Calculated properties

NiAs-type MnTe(10$\bar{1}$0), 3.7 Å film by LDA (remark: not the ground state) -> N(E) within ~0.2 eV of E$_{F}$ 0.861 states/eV per atom, degree of spin polarisation around E$_{F}$ 6.82 %, largest local spin magnetic moment μ$_{spin}$ 4.127 μ_B
PtPdTe4 (P21/c) by PBEsol -> atomic volume 23.8 Å³ per atom
beta-Ge3N4 (P63/m), neutral Ge vacancy, 28-atom cell, N-rich by SevenNet-0 (machine-learned potential) -> E$_{f}$ 8.26 eV
WC-type MoN(11$\bar{2}$0), 8.5 Å film by PET-OMAD-S (machine-learned potential) -> surface energy σ 2.08 J/m^2
Cu$_{2}$InGaO$_{4}$ (P$\bar{6}$m2), neutral gallium on the copper site (Ga$_\text{Cu}$) (site 1 of 3), 48-atom cell, from the pure elements by MACE-MPA-0 (machine-learned potential) -> E$_{f}$ -0.22 eV
zinc blende ZnS(110) (F$\bar{4}$3m), 3.8 Å film by PBEsol+D3 -> ionization energy 6.09 eV; vs measured: ionisation energy 7.5 eV ((110) face, photoemission)
TaNbC2 (P4/mmm), (110) surface, 6.7 Å film by PBEsol -> N(E) within ~0.2 eV of E$_{F}$ 0.393 states/eV per atom
HgCdSe$_{2}$(11$\bar{2}$0) (P3m1), 8.8 Å film by SevenNet-0+D3(BJ) (machine-learned potential) -> surface energy σ 0.33 J/m^2
BiSeCl(001) (Pnma), 7.5 Å film by HSE06@PBE -> ionization energy 6.40 eV
In2AlGaP2As2 (Fmm2) by PBEsol -> calculated largest energy gap near the Fermi level 0.679 eV, calculated HOMO-LUMO energy gap ΔE$_{HL}$ 0.679 eV
MgGeCS (Pmm2), neutral vacant germanium site (Va$_\text{Ge}$), 32-atom cell, from the pure elements by PBEsol (remark: doubtful) -> E$_{f}$ 5.24 eV
Zn$_{4}$SnSiO$_{8}$ (F$\bar{4}$3m) by r2SCAN -> calculated largest energy gap near the Fermi level 2.046 eV, calculated HOMO-LUMO energy gap ΔE$_{HL}$ 2.046 eV